DFT results

compound, space group, system, method, atomic volume [Å^3/atom], observed
CaSb2O4, #139, -, r²SCAN, 15, -
YbPd2Pt, #123, ε_biax = -0.8% in the (001) plane, SCAN+rVV10, 16, -
MnNi6Hg, #123, -, PBEsol, 12, -
BaAlTe2F, #123, -, PET-MAD-S 1.6 (machine-learned potential), 26, -
Y2C3N6, #12, +2% uniaxial deformation along [010], HSE06, 13, -
BaAg2InSe4, #121, -, LDA, 25, -
La3Te4, I-43d, -1% uniaxial strain along [110], r²SCAN, 33, unstrained La3Te4 (I-43d): volume = 31.88 Å³/atom (diffraction)
Ti2TaC, #194, -, PBEsol, 14, -
LaZnGa, #46, -, r2SCAN+SOC, 23, -
Ti4SeTe7, #156, -, r2SCAN+rVV10, 27, -
Hf5AlRh4, #123, at p = 4.5 GPa, PBEsol, 17, -
chalcopyrite AgAlS2, #122, -, PBEsol+D3, 20, volume = 20.80 Å³/atom (diffraction)